First-principles data

revPBE gives rutile-type iron(II) fluoride a compression modulus of 84 GPa. Experimentally, it has a bulk modulus of 100 GPa. r2SCAN meta-GGA predicts that NiCr2O4 [Fd-3m] has a compression modulus of 191 GPa. In the lab, NiCr2O4 (I41/amd) shows a bulk modulus of 183 GPa (powder, 300 K, synchrotron XRD in helium-loaded diamond-anvil cell). B3LYP predicts that rock-salt hafnium nitride [No. 225] has a compression modulus of 270 GPa. In experiments on HfN (Fm-3m), the bulk modulus is 260 GPa. LAK predicts that chalcopyrite cadmium tin arsenide has a compression modulus of 49 GPa. HSE06+D3, Reuss's bound, as under hydrostatic pressure predicts that CuAs2O4 [P42/mbc] has a compression modulus of 37 GPa. MS2 predicts that AlB2-type magnesium diboride has a compression modulus of 155 GPa. When it is measured, the bulk modulus is 143.9 GPa (ceramic, resonant ultrasound spectroscopy). revTPSS predicts that filled skutterudite CeFe4P12 [Im-3] has a compression modulus of 171 GPa. In experiments on it, the bulk modulus is 162 GPa (filled skutterudite, high-pressure X-ray diffraction). revPBE+D3 predicts that platinum (Pt) has a compression modulus of 290 GPa. Measurements on it find a bulk modulus of 278 GPa. B3LYP, Reuss's bound, as under hydrostatic pressure predicts that K2CaC2O6 [No. 166] has a compression modulus of 39 GPa. In the lab, it shows a bulk modulus of 48.8 GPa (single crystal, 298 K, single-crystal synchrotron XRD in helium to 6 GPa). RPBE predicts that Be2SiO4 [R-3] has a compression modulus of 166 GPa. When it is measured, the bulk modulus is 201 GPa (high-pressure X-ray diffraction). HSEsol gives LaRu4P12 [Im-3] a compression modulus of 196 GPa. As measured, it has a bulk modulus of 172 GPa (powder, high-pressure synchrotron XRD). optB88-vdW predicts that MAX-phase Ti2GeC has a compression modulus of 157 GPa. When it is measured, the bulk modulus is 211 GPa (MAX phase).